First-principles data

Formula; Symmetry; Case; Functional; Remark; Computed band gap E_g [eV]; lab value
(0 1 0)-oriented monoclinic AlAsInP surface; Cc; film thickness 4.1 Å; HSE06@PBE; -; 2.6; -
(11-20)-oriented hexagonal zinc sulfide surface; -; film thickness 5.7 Å; PBEsol; -; 2.8; bulk ZnS (2H, P63mc): band gap 3.91 eV (2 K, gap at Gamma)
monoclinic GeHfMg2O6; Cm; -; HSE06; -; 4.8; -
monoclinic AlGaInSSe2; Cm; -; PBE+D3(BJ); -; 1.2; -
orthorhombic TiAs2 (titanium diarsenide); Pnnm; (0 1 0) face, film thickness 16.4 Å; r2SCAN; -; 0.0; -
cubic perovskite cesium cadmium bromide; -; -; HSE06; -; 1.9; CsCdBr3 (P63/mmc): optical gap 4.1 eV (experimental value quoted from earlier work)
S4SnZr; -; 2D slab; HSE06; -; 1.1; -
monoclinic BiSSbTe2; C2/m; 2D slab, 2-layer; PBE+D3(BJ); -; 0.5; -
ZnSe (zinc selenide); -; -; PBEsol; -; 1.3; band gap 2.58 eV (298 K)
Nb3S8Sn; -; 2D slab; WC; -; 0.0; -
orthorhombic GaIn4P5; Imm2; -; rSCAN; -; 1.2; Ga0.2In0.8P (alloy, F-43m): band gap 1.54 eV (single crystal, 300 K, direct, absorption)
(1 0 0)-oriented orthorhombic MoNiPt surface; Imm2; film thickness 4.0 Å; PBEsol; -; 0.0; -
B1 aluminum nitride; -; -; LDA; -; 4.4; AlN (2H, P63mc): band gap 6.2 eV (direct)
(0 1 0)-oriented monoclinic CsK4 surface; C2/m; film thickness 14.7 Å; optB86b-vdW; -; 0.0; -
tetragonal hafnium oxide; -; -; revPBE; -; 4.7; HfO2 (phase not stated): band gap 6.0 eV (gate oxide)
rhombohedral MoNb; R-3m; -; LDA; -; 0.0; -
SnSiO4; C2221; -; PBE+D3(BJ); -; 3.0; -
β-Si3N4; P63/m; (0001) surface, 7.3 Å film; LDA; -; 1.9; bulk Si3N4 (c (cubic), Fd-3m): band gap 4.8 eV
orthorhombic AlAs4Ga4P; Imm2; -; LDA; doubtful: the result may owe much to the strain of another method's geometry; 0.8; -
tetragonal AlBN2; P-4m2; -; rev-vdW-DF2; -; 3.1; -
α-tin monoxide; -; 2D slab, 1-layer slab; revPBE+D3(BJ); -; 3.1; SnO (P4/nmm): optical gap 4.2 eV (nanostructure, 1 layer, electron energy-loss onset)
(0 1 0)-oriented orthorhombic Al2GaP3 surface; Imm2; film thickness 5.8 Å; LDA; -; 0.5; -
cubic NaTl (sodium thallide); Pm-3m; (1 1 0) face, film thickness 10.9 Å; PBE; -; 0.0; -
MoSeTe; P-3m1; -; HSE06@PBE; -; 0.8; -